{"compound": "wurtzite BeO", "method": "DFT-PBE", "volume per atom [Å^3/atom]": 7, "experiment": "volume = 6.90 Å³/atom (diffraction)"}
{"compound": "PbSi2N4", "space_group": "I-42d", "method": "DFT-PBE", "remark": "doubtful", "formation energy [eV/atom]": -0.2}
{"compound": "ReSTe", "space_group": "F-43m", "method": "DFT-r2SCAN", "calculated smallest direct gap [eV]": 0.758}
{"compound": "BaVO3", "space_group": "Pm-3m", "method": "DFT-PBE", "calculated band gap [eV]": 0.0}
{"compound": "Ti2VS2Se4", "space_group": "P3m1", "system": "+0.75% uniaxial strain along [1-100]", "method": "PBE+D3(BJ)", "N(E) within ~0.2 eV of EF [states/eV per atom]": 0.357, "electron spin polarization in an energy window around EF [%]": 21.56, "largest atomic spin magnetic moment [Bohr magnetons]": 1.024, "energy difference ΔE with respect to the unstrained lattice [meV/atom]": 0.303, "uniaxial stress (tension positive) [GPa]": 0.828}
{"compound": "Y2Sc3N5", "space_group": "C2/m", "method": "DFT-PBEsol", "distance from nitrogen to the closest atom in its first coordination shell [angstrom]": 2.244, "maximum distance from N to its first-shell neighbors [angstrom]": 2.402}
{"compound": "SnGe3SSe3", "space_group": "Pm", "system": "at 2 GPa", "method": "rev-vdW-DF2", "volume per atom [Å^3/atom]": 23}
{"compound": "sphalerite-type CdSe", "system": "under 6 GPa", "method": "PET-OMAD-S (machine-learned potential)", "volume per atom [Å^3/atom]": 26, "experiment": "CdSe (P63mc) at ambient pressure: volume = 28.05 Å³/atom (diffraction)"}
{"compound": "ordered NiGe0.5Si0.5", "space_group": "Pmn21", "system": "+2% biaxial strain in (010), no Poisson relaxation", "method": "DFT-PBE", "N(E) within ~0.2 eV of EF [states/eV per atom]": 0.288}
{"compound": "GaZn", "space_group": "P4/mmm", "method": "DFT-r2SCAN", "N(E) within ~0.2 eV of EF [states/eV per atom]": 0.321}
{"compound": "PtCo3Si4", "space_group": "Pm", "method": "PET-OMat-S (machine-learned potential)", "lowest optical phonon frequency at Γ (imaginary shown as negative) [cm^-1]": 111.6}
{"compound": "CsSnI2Br", "space_group": "Imma", "system": "C2/m order", "method": "DFT-PBE", "CBM effective mass [m_0]": 0.11}
{"compound": "inverse Heusler Mn2CoAl", "space_group": "F-43m", "system": "+1.6% biaxial strain in the (001) plane", "method": "DFT-PBEsol", "remark": "doubtful", "largest atomic spin magnetic moment [Bohr magnetons]": 2.486, "energy difference ΔE with respect to the unstrained lattice [meV/atom]": 4.997, "average in-plane normal stress (+ tensile, − compressive) [GPa]": 4.499}
{"compound": "ordered Ge1.5Si1.5N4", "space_group": "Pm", "system": "under uniaxial strain of +2% in the [001] direction", "method": "HSE06@PBE", "calculated band gap [eV]": 4.5}
{"compound": "Ba2HfVO6", "space_group": "P4/mmm", "method": "SevenNet-l3i5 (machine-learned potential)", "lowest optical phonon frequency at Γ (imaginary shown as negative) [cm^-1]": -174.8}
{"compound": "HfTiNiSi2", "space_group": "I-4m2", "method": "SevenNet-l3i5 (machine-learned potential)", "formation energy [eV/atom]": -0.7}
{"compound": "alpha-cristobalite SiO2", "method": "optB88-vdW", "volume per atom [Å^3/atom]": 13, "experiment": "volume = 14.11 Å³/atom (10 K, diffraction)"}
{"compound": "ordered HgS0.6Se0.4", "space_group": "R-3m", "system": "cell parameters taken from Pb5S3Se2", "method": "DFT-PBEsol", "remark": "doubtful", "N(E) within ~0.2 eV of EF [states/eV per atom]": 0.443}
{"compound": "CdHg5S6", "space_group": "C2", "method": "PET-OMat-S (machine-learned potential)", "lowest optical phonon frequency at Γ (imaginary shown as negative) [cm^-1]": 29.20}
{"compound": "ordered Ge0.5Sn0.25Si0.25O2", "space_group": "P1", "system": "ε_biax = -2.25% in the (001) plane", "method": "DFT-r2SCAN", "calculated smallest direct gap [eV]": 4.003}
{"compound": "Cd2In2O5", "space_group": "P-3m1", "method": "PBE+D3(BJ)", "volume per atom [Å^3/atom]": 13}
{"compound": "hcp Al", "space_group": "P63/mmc", "system": "hexagonal close-packed starting structure", "method": "EAM (force field)", "elastic stiffness c44 [GPa]": 24.95, "relative energy vs. the P63/mmc polymorph [meV/atom]": 6.08, "ν (Hill average)": 0.330, "longitudinal wave velocity of the polycrystalline aggregate [km s⁻¹]": 6.831, "polycrystalline transverse sound velocity [km s⁻¹]": 3.440, "Debye temperature (elastic) [K]": 448.6, "experiment": "Al (Fm-3m): Poisson's ratio = 0.34 (bulk), longitudinal speed of sound = 6.26 km/s (293 K, isotropic solid), transverse speed of sound = 3111 m/s (isotropic, derived from tabulated elastic moduli), Debye temperature = 394 K (moderate-temperature value)"}
{"compound": "Sc3CoC4", "space_group": "Immm", "method": "DFT-PBEsol", "unit-cell edge length a [angstrom]": 3.407, "lattice constant b [angstrom]": 4.291, "lattice parameter c [angstrom]": 11.84, "mass density [g/cm^3]": 4.639, "mean NN distance [angstrom]": 1.861, "distance from cobalt to the closest atom in its first coordination shell [angstrom]": 2.031, "experiment": "a = 3.395, b = 4.373, c = 11.993 Å (orthorhombic high-temperature phase, powder X-ray diffraction, on the paper's own axes)"}
{"compound": "HfTi3Si2Ge2", "space_group": "Pm", "system": "-1% uniaxial strain along [100]", "method": "DFT-PBEsol", "unit-cell edge length a [angstrom]": 5.050, "lattice constant b [angstrom]": 3.714, "lattice parameter c [angstrom]": 6.665, "mass density [g/cm^3]": 6.954, "mean NN distance [angstrom]": 2.533, "distance from titanium to the closest atom in its first coordination shell [angstrom]": 2.541}
{"compound": "Sc5AlN6", "space_group": "C2/m", "system": "under uniaxial strain of -1% in the [100] direction", "method": "DFT-PBE", "unit-cell edge length a [angstrom]": 16.15, "lattice constant b [angstrom]": 3.147, "lattice parameter c [angstrom]": 5.467, "mass density [g/cm^3]": 4.244, "mean NN distance [angstrom]": 2.195, "distance from nitrogen to the closest atom in its first coordination shell [angstrom]": 2.140}
{"compound": "InN", "space_group": "F-43m", "method": "DFT-r2SCAN", "volume per atom [Å^3/atom]": 16, "experiment": "InN (P63mc): volume = 15.39 Å³/atom (diffraction)"}
{"compound": "CdZnGeO4", "space_group": "Imma", "system": "cell parameters taken from CdZnSiO4", "method": "HSE06@PBE", "calculated band gap [eV]": 2.3}
{"compound": "ordered Ti0.5Zr0.5O2", "space_group": "R-3m", "method": "DFT-PBEsol", "formation energy [eV/atom]": -3.2, "experiment": "ZrTiO4 (orthorhombic alpha-PbO2 type, disordered, Pbcn): formation enthalpy = -2015 kJ/mol (powder, 298 K, oxide-melt solution calorimetry with tabulated oxide enthalpies)"}
{"compound": "Ta3VS10", "space_group": "Pm", "method": "LAK", "CBM effective mass [m_0]": 1.96}
{"compound": "In2AlN2As", "space_group": "Pm", "method": "PET-OMat-S (machine-learned potential)", "lowest optical phonon frequency at Γ (imaginary shown as negative) [cm^-1]": 40.73}
{"compound": "zinc-blende Si0.5Ge0.5", "method": "DFT-HSE06", "calculated smallest direct gap [eV]": 2.350}
{"compound": "NbWS4", "system": "sheet", "method": "DFT-PBEsol", "mean NN distance [angstrom]": 2.411, "separation of the outermost nuclei along the surface normal [angstrom]": 3.130, "unit-cell edge length a [angstrom]": 3.231, "lattice constant b [angstrom]": 5.611, "mean bond length between the S site and its 3 nearest neighbours [angstrom]": 2.427}